{"compound": "PbAs₂Te₄", "space_group": "C2/m", "method": "HSE06", "calculated minimum direct energy gap [eV]": 1.13}
{"compound": "PbPt2O6", "space_group": "Pbcn", "method": "HSE06", "calculated minimum direct energy gap [eV]": 1.78, "calculated Eg (with SOC) [eV]": 1.68}
{"compound": "Ga6Ge4O15", "space_group": "P3", "method": "HSE06", "calculated minimum direct energy gap [eV]": 4.03}
{"compound": "YAgTe2", "space_group": "P-421m", "method": "HSE06", "calculated minimum direct energy gap [eV]": 1.48}
{"compound": "Pd2S3", "space_group": "Pmmn", "method": "HSE06", "calculated minimum direct energy gap [eV]": 0.94}
{"compound": "TlYSe4", "space_group": "I4/mcm", "method": "HSE06", "calculated minimum direct energy gap [eV]": 2.23}
{"compound": "K3NaMg2Si2O8", "space_group": "Pc", "method": "HSE06", "calculated minimum direct energy gap [eV]": 5.90}
{"compound": "Sn₇Au₆Si₃P₁₂", "space_group": "C2", "method": "HSE06", "calculated minimum direct energy gap [eV]": 0.53}
{"compound": "Be₅PoTe₄", "space_group": "I4̄", "method": "HSE06", "calculated minimum direct energy gap [eV]": 3.09}
{"compound": "Ca₇Si₂Bi₂", "space_group": "R3̄m", "method": "HSE06", "calculated minimum direct energy gap [eV]": 1.36}
{"compound": "inverse trirutile MoCr₂O₆", "method": "r²SCAN+U", "calculated minimum direct energy gap [eV]": 1.37}
{"compound": "KYZr2Te6", "space_group": "P-31m", "method": "HSE06", "calculated minimum direct energy gap [eV]": 1.40, "calculated Eg (with SOC) [eV]": 0.47}
{"compound": "La₃CI₆", "space_group": "P1̄", "method": "r²SCANh", "calculated minimum direct energy gap [eV]": 1.23, "D_calc [g cm⁻³]": 4.80, "signed distance to the hull of all other phases (positive above) [meV per atom]": 31}
{"compound": "AlInP₂", "space_group": "Pmn2₁", "observed": "In0.5Al0.5P (zincblende random alloy, F-43m): smallest direct gap 2.6 eV (film, low-temperature optical absorption)", "method": "r²SCAN+rVV10", "calculated minimum direct energy gap [eV]": 1.66}
{"compound": "Cr₂PdF₈", "space_group": "P1̄", "method": "r²SCAN+U", "calculated minimum direct energy gap [eV]": 1.63}
{"compound": "V₂CuCa₂KO₈", "space_group": "P1̄", "method": "HSE06", "calculated minimum direct energy gap [eV]": 3.28, "D_calc [g cm⁻³]": 2.92, "signed distance to the hull of all other phases (positive above) [meV per atom]": 68}
{"compound": "Th3P4-type Th₃Sb₄", "method": "HSE06", "calculated minimum direct energy gap [eV]": 0.62, "calculated Eg (with SOC) [eV]": 0.07, "D_calc [g cm⁻³]": 9.44, "signed distance to the hull of all other phases (positive above) [meV per atom]": -100}
{"compound": "HfNbONS2", "space_group": "P21", "method": "r²SCAN+rVV10", "calculated minimum direct energy gap [eV]": 2.05}
{"compound": "ZrAuIn", "space_group": "F-43m", "method": "r²SCAN", "calculated minimum direct energy gap [eV]": 0.77}
{"compound": "WYN₃", "space_group": "C2/c", "method": "HSE06", "calculated minimum direct energy gap [eV]": 3.51, "calculated Eg (with SOC) [eV]": 3.33, "D_calc [g cm⁻³]": 6.86, "signed distance to the hull of all other phases (positive above) [meV per atom]": 24}
{"compound": "Li2MgSnGeTe4", "space_group": "R3m", "method": "HSEsol", "calculated minimum direct energy gap [eV]": 1.05, "calculated Eg (with SOC) [eV]": 0.92, "D_calc [g cm⁻³]": 5.31, "signed distance to the hull of all other phases (positive above) [meV per atom]": 54}
{"compound": "Pt₂La₂O₇", "space_group": "Fd3̄m", "method": "r²SCAN", "calculated minimum direct energy gap [eV]": 1.51}
{"compound": "InScNa₂S₄", "space_group": "R3̄m", "method": "r²SCAN", "calculated minimum direct energy gap [eV]": 2.53}
{"compound": "RuCaO₄", "space_group": "Pbcn", "method": "HSE06", "calculated minimum direct energy gap [eV]": 2.16, "calculated Eg (with SOC) [eV]": 2.11}